Simulation summary

Pd₂PtNiSi₄ (space group Pm) / DFT (r2SCAN) / volume: 14 Å³ per atom
Hf₃NbFe₈ (space group P3m1) / PET-OMat-S (machine-learned potential) / volume: 14 Å³ per atom
HfZr₄V₂N₇ (space group Cm), +2% (001) biaxial strain / DFT (PBEsol) / volume: 11 Å³ per atom
ordered Mg₀.₅Zn₀.₅O (space group Cm), -3% strain applied along the [100] axis / DFT (PBEsol) / volume: 12 Å³ per atom
LiPt₇ (space group Fm-3m) / DFT (PBEsol) / volume: 15 Å³ per atom [experiment: volume 14.41 Å³/atom (diffraction)]
PbSnSSe (space group Amm2) / vdW-DF-C09 / volume: 26 Å³ per atom
ordered Sc₀.₈Ga₀.₂N (space group R3m) / PET-MAD-S 1.6+D3(BJ) (machine-learned potential) / volume: 14 Å³ per atom
Ba₃GeO₄ (space group Pm-3m) / DFT (PBEsol) / volume: 19 Å³ per atom
ordered Al₀.₂₅Ga₀.₇₅N (space group P-43m) / DFT (PBEsol) / volume: 11 Å³ per atom
B2 CsCl / vdW-DF-C09 / volume: 32 Å³ per atom [experiment: volume 35.04 Å³/atom (diffraction)]
HfTe2 (space group P-3m1), -4.5% uniaxial strain along [1-100] / DFT-LDA / volume: 27 Å³ per atom
Pd3Ni4Ge4Si (space group I4mm), +1% biaxial strain in the (001) plane / DFT (PBEsol) / volume: 14 Å³ per atom
AlZrN₂ (space group P-3m1) / vdW-DF-C09 / volume: 11 Å³ per atom
SrPbZrTiO6 (space group F-43m) / PET-OMat-S (machine-learned potential) / volume: 13 Å³ per atom
Mg2CdPAs (space group P3m1), +2.4% biaxial strain in the (0001) plane / DFT (PBE) / volume: 22 Å³ per atom
Co₂Ag₃Cu (space group P2/m), at 4.5 GPa / DFT (PBEsol) / volume: 13 Å³ per atom
Cd₃HgZn₂Te₆ (space group P3m1), at 1.5 GPa / PET-MAD-S 1.6 (machine-learned potential) / volume: 32 Å³ per atom
MnZnSe2 (space group P3m1), -1.6% biaxial strain in the (11-20) plane / DFT (PBEsol) / volume: 23 Å³ per atom
CoCu₃ (space group Pmmm) / EAM (force field) / volume: 12 Å³ per atom
TaNi₃Cu₃Ga (space group Pmmm), at 12 GPa / AM05 / volume: 11 Å³ per atom
Ag / DFT (PBEsol) / volume: 17 Å³ per atom [experiment: volume 17.06 Å³/atom (diffraction)]
ordered CdS₀.₅Se₀.₅ (space group C2/m), +0.75% (100) biaxial strain / WC / volume: 21 Å³ per atom
face-centered cubic Ta / revPBE / volume: 19 Å³ per atom [experiment: Ta (P-421m): volume 18.41 Å³/atom (diffraction)]
antifluorite Li₂Te / PET-OMAD-S (machine-learned potential) / volume: 22 Å³ per atom [experiment: volume 22.93 Å³/atom (diffraction)]